First-principles data

r2SCAN+rVV10 predicts that TaWO5(ClO2) in P-1 has a static dielectric constant of 28.2.
r2SCAN+rVV10 gives K2I3Br in C2/m a static dielectric constant of 6.0.
DFT-r2SCAN gives monazite-type BiPO4 a static dielectric constant of 46.1.
r2SCAN+rVV10 predicts that K3BC2N2 in Imm2 has a static dielectric constant of 7.9.
DFT-PBEsol gives Na3Cu3P2 in R-3m a static dielectric constant of 21.8.
r2SCAN+D4 predicts that LaSI in Pmmn has a static dielectric constant of 9.3.
r2SCAN+rVV10 gives Na2BaAg2Se3 in P-4m2 a static dielectric constant of 20.6.
r2SCAN+rVV10 predicts that KAsF6 in R-3 has a static dielectric constant of 4.7.
r2SCAN+D4 gives Th(CN2)2 in I4/mmm a static dielectric constant of 14.4.
DFT-r2SCAN predicts that ZrVO3(PO4) in Pca2_1 has a static dielectric constant of 11.2.
DFT-r2SCAN gives 3R-CuAlO2 a static dielectric constant of 9.0. Experiment gives CuAlO2 (R-3m) a static permittivity of 9.3 (single crystal, in the basal plane, infrared reflectance and fringe fit).
r2SCAN+rVV10 gives ZrCl4 in C2/m a static dielectric constant of 21.0.
r2SCAN+rVV10 gives Th2GeN2Te2 in R-3m a static dielectric constant of 36.6.
DFT-r2SCAN gives TaO2F in Cc a static dielectric constant of 44.0. As measured, TaO2F (alloy, Pm-3m) has a static permittivity of 60 (film, impedance analyser).
DFT-PBEsol gives NaPF6 in P6_322 a static dielectric constant of 3.1.
DFT-HSE06 gives PbLaO2Br in Cmcm a static dielectric constant of 20.6.
DFT-r2SCAN gives Rb2NaScF6 in Fm-3m a static dielectric constant of 7.2.
DFT-r2SCAN predicts that ordered Hf0.5Zr0.5O2 in Pc has a static dielectric constant of 23.7. Experimentally, Hf0.5Zr0.5O2 (orthorhombic Pca2_1 (ferroelectric), Pca21) has a static permittivity of 32 (film, 10 nm, 300 K, capacitance-electric field measurement).
DFT-r2SCAN gives SrAgP in P63/mmc a static dielectric constant of 21.4.
DFT-r2SCAN gives InB5O8(OH)2 in C2 a static dielectric constant of 8.0.
r2SCAN+rVV10 gives CaI3(SCN) in P-1 a static dielectric constant of 12.6.
r2SCAN+rVV10 predicts that rhombohedral RbGeI3 in R3m has a static dielectric constant of 25.7.
r2SCAN+rVV10 gives BiSbTeS2 in Pnma a static dielectric constant of 52.5.
r2SCAN+rVV10 predicts that Hg2P3Cl in C2/c has a static dielectric constant of 18.1.
r2SCAN+rVV10 gives HgNiS2 in P2_1/c a static dielectric constant of 17.0.
DFT-r2SCAN predicts that scheelite-type BaMoO4 in I4_1/a has a static dielectric constant of 9.4. Experimentally, BaMoO4 (I41/a) has a static permittivity of 9.3 (ceramic, microwave frequency).
r2SCAN+rVV10 predicts that PbIBr in Pnma has a static dielectric constant of 59.4.
DFT-r2SCAN gives Cs2CaHfO4 in P21/m a static dielectric constant of 9.5.
r2SCAN+D4 gives CdMoTeO6 in P-42_1m a static dielectric constant of 24.2.
r2SCAN+rVV10 predicts that Cs2PtP2 in Cmcm has a static dielectric constant of 11.4.
r2SCAN+rVV10 gives alpha-CaAlF5 a static dielectric constant of 5.6.
DFT-r2SCAN predicts that Cs3PO4 in Pmmn has a static dielectric constant of 9.1.